Simulation summary

1. chalcopyrite copper thiogallate (I4̄2d): PBE+D3 (remark: the highest polar mode's) TO phonon at Γ 359 cm⁻¹
2. rock-salt TiC (Fm-3m): AM05 lattice constant a 4.288 Å; vs observed: a = 4.326 Å (fcc, 298 K)
3. wurtzite cadmium(II) selenide, geometry from r2SCAN plus rVV10 nonlocal correlation: QSGW with the vertex calculated band gap 2.05 eV; vs observed: band gap 1.74 eV (α, 298 K)
4. tetragonal Na₂Ti₂As₂O (I4/mmm): r2SCAN transverse speed of sound 3.16 km/s, Debye temperature 389 K
5. AlB2-type chromium diboride: HSEsol isotropic shear modulus 222 GPa, isotropic Young's modulus 518 GPa, isotropic Poisson's ratio 0.166, elastic constant C11 677 GPa, elastic constant C12 120 GPa, elastic constant C13 95.1 GPa; vs observed: shear modulus 175 GPa (single crystal, 300 K, rectangular parallelepiped resonance), Young's modulus 540 GPa, Poisson's ratio 0.207 (300 K, Hill average of measured elastic constants), C11 583.7 GPa (single crystal, 300 K, rectangular parallelepiped resonance), C12 117.3 GPa (single crystal, 300 K, rectangular parallelepiped resonance), C13 119.7 GPa (single crystal, 300 K, rectangular parallelepiped resonance)
6. tetragonal LuNi₂B₂C (lutetium nickel borocarbide) (I4/mmm): vdW-DF2 elastic constant C33 272 GPa, elastic constant C44 48.2 GPa, elastic constant C66 112 GPa; vs observed: C33 306.8 GPa (77 K, ultrasonic phase method), C44 59.7 GPa (77 K, ultrasonic phase method), C66 157.1 GPa (77 K, ultrasonic phase method)
7. scheelite SrWO4 (I41/a): r2SCAN+D3 highest phonon at Γ with LO-TO splitting 936 cm⁻¹
8. cubic cadmium thioindate: r2SCAN formation energy -0.82 eV/atom
9. orthorhombic KV₂O₄(IO₃)₃ (Ima2): PBE0 formation energy -1.14 eV/atom
10. triclinic thallium antimony disulfide: vdW-DF2 (remark: it relaxed far from the starting structure) formation energy -0.45 eV/atom
11. RbPb2Br5 (I4/mcm): LAK lattice constant a 8.655 Å, lattice constant c 14.578 Å; vs observed: a = 8.445, c = 14.593 Å (tetragonal (NH4)Pb2Br5 type, 300 K, synchrotron X-ray powder diffraction)
12. zinc blende beryllium selenide: HSE06+D3 calculated least direct gap 5.76 eV; vs observed: smallest direct gap 5.5 eV (zincblende, direct gap at zone centre)